DFT (PBEsol) gives CdO<sub>3</sub>Ti [Imma] a formation energy of -2.29 eV/atom. Measurements on CdO3Ti (R-3) find a formation enthalpy of -1231 kJ/mol, or -2.551 eV/atom (298 K, Barin's thermochemical tables).

MACE-MPA-0+D3(BJ) (machine-learned potential) predicts that HfO<sub>4</sub>Sn [P-4m2] has a formation energy of -2.76 eV/atom.

vdW-DF-cx predicts that B1 CGe (remark: doubtful: it includes the strain energy of another functional's geometry) has a formation energy of 1.11 eV/atom.

BLYP gives LiPd<sub>2</sub>Sn [Fm-3m] a formation energy of -0.60 eV/atom.

DFT (r2SCAN) gives InGaO3 [Pnma] a formation energy of -1.94 eV/atom.

DFT (PBEsol) predicts that CaO<sub>3</sub>Zr [P4mm] has a formation energy of -3.30 eV/atom. As measured, CaO3Zr (Pnma) has a formation enthalpy of -1776 kJ/mol, or -3.682 eV/atom (powder, 298.15 K, hydrofluoric acid solution calorimetry).

PBE+D3(BJ) gives LaTe<sub>2</sub> [Pmmn] a formation energy of -1.44 eV/atom.

DFT (r2SCAN) gives Ba2SrZr3O9 [P-3m1] (remark: doubtful: it includes the strain energy of another functional's geometry) a formation energy of -3.61 eV/atom.

PET-OMat-S (machine-learned potential) predicts that Cl<sub>2</sub>CrH<sub>12</sub>IP<sub>4</sub> [C2/m] has a formation energy of -0.31 eV/atom.

DFT (PBE) predicts that C<sub>3</sub>Hf<sub>2</sub>Ta [Immm] (remark: doubtful: it includes the strain energy of another functional's geometry) has a formation energy of -0.90 eV/atom.

DFT (PBE) gives CoNiSi [Pnma] a formation energy of -0.49 eV/atom.

PBE+U predicts that GdCr4Ga2 [P42/mnm] has a formation energy of 0.10 eV/atom.

vdW-DF-cx predicts that CrCuTe<sub>2</sub> [P-3m1] has a formation energy of -0.03 eV/atom.

DFT (PBEsol) gives Al<sub>2</sub>GaInSe<sub>6</sub> [R3] a formation energy of -0.61 eV/atom.

r²SCAN+rVV10 gives S<sub>3</sub>Sb<sub>4</sub>Se<sub>3</sub> [P2/m] a formation energy of -0.28 eV/atom.

DFT (LDA) gives W8CoPtSi2 [P422] (remark: doubtful: it includes the strain energy of another functional's geometry) a formation energy of -0.11 eV/atom.